With DFT-LDA, we obtain for AgO in P42/mmc (-0.75% biaxial strain in the (001) plane) (remark: without LO-TO splitting) a highest phonon wavenumber at q = 0 (without LO–TO splitting) of 516 1/cm. Calculations on KHV2O6 in R3 with DFT (PBEsol) yield a volume of 12.4 Å³/atom. Calculations on CdMn3Se4 in P3m1 (+2.4% biaxial strain in the (0001) plane) with optB86b-vdW+U yield a largest single-site spin moment (m_max) of 4.604 Bohr magnetons. Calculations on AuSn3 in Pm-3m with DFT (PBE) yield a ρ of 9.167 g/cm³, an average nearest-neighbor distance ⟨d_NN⟩ of 3.284 Å, a unit cell dimension a of 4.644 Å and an average distance from the Sn site to its 12 nearest neighbors of 3.284 Å. Calculations on Fe5Co in P-3m1 (-0.8% biaxial strain in the (0001) plane) with DFT (PBE) yield a total magnetic moment per atom of 1.49 μB/atom. With revTPSS, we obtain for A15 Cr3Pt in Pm-3n (started as P42/mmc) a formation energy from the elements of 0.04 eV/atom. Calculations on Sc2BiAlO6 in R3 (+2% uniaxial strain along [0001], other dimensions held) with DFT (PBEsol) yield an average nearest-neighbor distance ⟨d_NN⟩ of 2.010 Å, a distance from aluminum to the closest atom in its first coordination shell of 1.944 Å and a maximum first-shell bond length around aluminum of 1.986 Å. With DFT (r2SCAN), we obtain for Ca4ZnO5 in I4/mmm (+3% uniaxial strain along [001]) a computed band-gap energy of 2.77 eV. With DFT (PBEsol), we obtain for MgAg2Cd in Fm-3m an electronic density of states near the Fermi level (within about 0.2 eV) of 0.262 states/eV per atom and an average Fermi velocity of 13.76 10⁵ m/s. With MACE-MPA-0 (machine-learned potential), we obtain for KCo2Ga9 in P6/mmm an elastic tensor component C44 of 34.29 GPa, a polycrystalline Poisson's ratio ν (Hill average) of 0.283, a longitudinal sound velocity v_l (polycrystalline) of 4.028 km s⁻¹, a shear sound speed (polycrystalline) of 2.217 km s⁻¹ and a Debye characteristic temperature from elastic data of 280.5 K. With PBE+D3, we obtain for Cd3ZnO4 in C2/m a computed band-gap energy of 0.00 eV. Measurements on Cd3ZnO4 (alloy, Fm-3m) find an optical gap of 2.8 eV. Calculations on MgCu3O4 in P3m1 with PET-OMat-S (machine-learned potential) (remark: without LO-TO splitting) yield a highest phonon wavenumber at q = 0 (without LO–TO splitting) of 566 1/cm. With HSE06@PBE, we obtain for ZrGeSi2O8 in C2 (-4.5% biaxial strain in the (100) plane, other dimensions held) a computed minimum direct band gap of 6.348 eV. Calculations on NaLiGa2Se4 in C2221 (+0.5% uniaxial strain along [010]) with r²SCAN+D3(BJ)-ATM yield a hole effective mass (harmonic mean over directions) of 0.864 m_e. With DFT (PBE), we obtain for Ta2Nb3N5 in P-6m2 (-0.75% biaxial strain in the (0001) plane) a strain perpendicular to the (0001) plane of 0.267 %. Calculations on CaMn2Pb2 in I4/mmm (spins alternating (110) planes) with DFT-LDA yield a computed band-gap energy of 0.00 eV.